DFT results

| crystal | symmetry | method | volume [Å³/atom] | expt. |
|---|---|---|---|---|
| BaCuTeF | P4/nmm | PBE0 | 23.2 | - |
| CaAlSiN3 | Cc | BLYP | 12.1 | - |
| LaAl | Cmcm | rVV10 | 26.8 | - |
| Eu3Fe5O12 garnet | - | RPBE | 12.8 | volume = 12.20 Å³/atom (diffraction) |
| C40 CrSi2 | P6_222 | DFT-LDA | 11.3 | volume = 12.02 Å³/atom (diffraction) |
| ZnSc2S4 | Fd-3m | SCAN | 20.5 | - |
| CsSbS2 | P2_1/c | LAK | 35.3 | volume = 32.64 Å³/atom (diffraction) |
| Th3P4-type Zr3N4 | - | GGA-PBEsol | 10.8 | volume = 10.94 Å³/atom (diffraction) |
| Sr2Nb2O7 | Cmc21 | GGA-PBEsol | 13.7 | volume = 13.58 Å³/atom (diffraction) |
| K3B6O10Cl | R3m | r²SCANh | 12.9 | volume = 12.99 Å³/atom (296 K, diffraction) |
| CsAg5Te3 | P4_2/mnm | HSE06+D3 | 25.7 | volume = 27.51 Å³/atom (diffraction) |
| Na3Li(SO4)2·6H2O | R3c | MS2 | 9.6 | - |